MgCu₂Zn₃ (space group P6/mmm) / PBEsol / minimum optical phonon frequency ω_min at the Γ point (imaginary modes negative) 20.15 cm-1 / phonon-limited in-plane resistivity ρab at 300 K 11.91 uOhm cm / ρph(300 K) along c 6.447 uOhm cm / electron-phonon coupling strength λ 0.365 / mean free path le of conduction electrons at 300 K 12.36 nm
ScHfAu₂ (space group Fm3̄m) / PET-OMat-S (machine-learned potential) / minimum optical phonon frequency ω_min at the Γ point (imaginary modes negative) 37.81 cm-1
Rb₄CdP₂ (space group R3̄m) / r2SCAN / minimum optical phonon frequency ω_min at the Γ point (imaginary modes negative) 37.98 cm-1 / lattice thermal conductivity (κxx + κyy + κzz)/3 at 300 K 0.968 W m⁻¹ K⁻¹ / lattice thermal conductivity perpendicular to the c axis at 300 K 1.015 W m⁻¹ K⁻¹ / lattice thermal conductivity κL along c at 300 K 0.875 W m⁻¹ K⁻¹ / isotropic average of the lattice thermal conductivity tensor at 300 K in the absence of isotopic disorder 0.972 W m⁻¹ K⁻¹
Ge3N4 (space group P31c), +1.2% biaxial strain in the (11-20) plane / PBEsol (remark: doubtful: the cell isn't fully relaxed) / minimum optical phonon frequency ω_min at the Γ point (imaginary modes negative) 113.1 cm-1 / ε∞ (isotropic average) 5.271 / n∞ (orientational average) 2.296; vs measured: unstrained Ge3N4 (Fd-3m): refractive index 2.4 (Brillouin scattering combined with laser ultrasonics)
Ni₄MgSb (space group C2/m), in the Ni₄ZnSb lattice / r2SCAN / minimum optical phonon frequency ω_min at the Γ point (imaginary modes negative) 30.50 cm-1
Pd4Al3 (space group Immm) / PBEsol / minimum optical phonon frequency ω_min at the Γ point (imaginary modes negative) 50.07 cm-1
Pb₃CdS₂Se₂ (space group R3m), +2.4% [112̄0]/[11̄00] shear strain / PBEsol / minimum optical phonon frequency ω_min at the Γ point (imaginary modes negative) 39.44 cm-1
BiTeO (space group I4/mmm) / PET-OMAD-S (machine-learned potential) / minimum optical phonon frequency ω_min at the Γ point (imaginary modes negative) 47.07 cm-1